Within r2SCAN meta-GGA, Sc2MgN (P63/mmc, No. 194) is found to have a fractional change in magnetic moment per fractional change in volume of 0.16 and a modulus of hydrostatic compression of 78.3 GPa.
CrTi5N6 (C2/m, No. 12) was studied in r2SCAN meta-GGA, where its fractional change in magnetic moment per fractional change in volume equals 0.67 and its modulus of hydrostatic compression equals 289 GPa.
Within r2SCAN meta-GGA, CoPt4Cu (P4/mmm, No. 123) is found to have a fractional change in magnetic moment per fractional change in volume of 0.26 and a modulus of hydrostatic compression of 238 GPa.
Within r2SCAN meta-GGA, Mn6Ga2N (P4/mmm, No. 123) is found to have a fractional change in magnetic moment per fractional change in volume of 0.72 and a modulus of hydrostatic compression of 85.1 GPa.
Within r2SCAN+U, VO2 (vanadium(IV) oxide) (C2/c, No. 15) is found to have a fractional change in magnetic moment per fractional change in volume of 0.43 and a modulus of hydrostatic compression of 117 GPa. When VO2 (monoclinic M1, P21/c) is measured, the bulk modulus is 194 GPa (single crystal, 300 K, single-crystal XRD equation of state).
Within r2SCAN meta-GGA, TiCo6Ga (P4/mmm, No. 123) is found to have a fractional change in magnetic moment per fractional change in volume of 0.92 and a modulus of hydrostatic compression of 184 GPa.
Ti5NbAl6 (Immm, No. 71) was studied in r2SCAN meta-GGA, where its fractional change in magnetic moment per fractional change in volume equals 8.78 and its modulus of hydrostatic compression equals 120 GPa.
ScFe4In (F-43m, No. 216) was studied in r2SCAN meta-GGA, where its fractional change in magnetic moment per fractional change in volume equals 0.87 and its modulus of hydrostatic compression equals 109 GPa.
Within r2SCAN meta-GGA, Ba6RuAu (R-3, No. 148) is found to have a fractional change in magnetic moment per fractional change in volume of -0.87 and a modulus of hydrostatic compression of 12.6 GPa.
Within r2SCAN meta-GGA, CoNi3Cu (R3m, No. 160) is found to have a fractional change in magnetic moment per fractional change in volume of 0.79 and a modulus of hydrostatic compression of 209 GPa.
Within r2SCAN meta-GGA, GdCuSb2 (P4/nmm, No. 129) is found to have a fractional change in magnetic moment per fractional change in volume of 0.02 and a modulus of hydrostatic compression of 72.3 GPa.
Ni2Pd (Fd-3m, No. 227) was studied in r2SCAN meta-GGA, where its fractional change in magnetic moment per fractional change in volume equals 0.53 and its modulus of hydrostatic compression equals 197 GPa.